Ga3AlP4 (Amm2) | DFT-PBEsol | mean atomic volume: 20.2 Å³ per atom
monoclinic C4Hf2TaV3 (C2) | MS-B86bl | mean atomic volume: 12.5 Å³ per atom
CsMg4PAs2 (P4/mmm) | r2SCAN+D3(BJ) | mean atomic volume: 25.7 Å³ per atom
TaRh (P4/mmm) | HSE12 | mean atomic volume: 15.5 Å³ per atom
W2Ru3Ir3 (P-6m2) | DFT-HSE06 | mean atomic volume: 14.0 Å³ per atom
MgHfPt4Zn2 (P4/mmm) | GAM | mean atomic volume: 16.2 Å³ per atom
rhombohedral Cd3Se4Zn (R3m) | Stillinger-Weber (force field) | mean atomic volume: 26.3 Å³ per atom
tetragonal HfLi4S4 (I-42m) | optB88-vdW | mean atomic volume: 21.7 Å³ per atom
trigonal Al2Mn7 (P-3m1) | PET-OMat-S (machine-learned potential) | mean atomic volume: 11.6 Å³ per atom
rhombohedral Cl6PdRa (R-3m) | LAK | mean atomic volume: 26.8 Å³ per atom
tetragonal CaMg2Zn3 (P4/mmm) | DFT-PBEsol | mean atomic volume: 19.1 Å³ per atom
In4Al3P4Bi3 (R3m) | DFT-PBEsol | mean atomic volume: 27.9 Å³ per atom
MnCu (P4/mmm) | OFR2 | mean atomic volume: 12.2 Å³ per atom
rhombohedral Th3N4 (trithorium tetranitride) (R-3m) | DFT-PBEsol | mean atomic volume: 16.5 Å³ per atom; vs experiment: volume = 16.96 Å³/atom (diffraction)
TiRh2Al3 (P4/mmm) | rSCAN | mean atomic volume: 14.2 Å³ per atom
tetragonal Cu2SrTe2 (I4/mmm), under uniaxial strain of +2.4% in the [100] direction | PET-MAD-S 1.6+D3(BJ) (machine-learned potential) | mean atomic volume: 24.1 Å³ per atom